Computed values

When SmMnSi2 in Cmcm is calculated with r²SCAN (remark: 4f moments left out), the largest atomic moment is 3.10 μB, the magnetisation is 0.00 T, the size of the spin polarisation at Fermi level is 0.00 % and the lead of parallel spins over the best other order is -44 meV per magnetic atom. In experiments on it, the saturation moment per atom is 0.475 μB (powder, 4.2 K, magnetisation extrapolated to infinite field).
We ran r2SCAN+U on Ba2CoSbO6 in Amm2 and found that its largest atomic moment is 2.91 μB, its magnetisation is 0.00 T and its lead of parallel spins over the best other order is -21 meV per magnetic atom.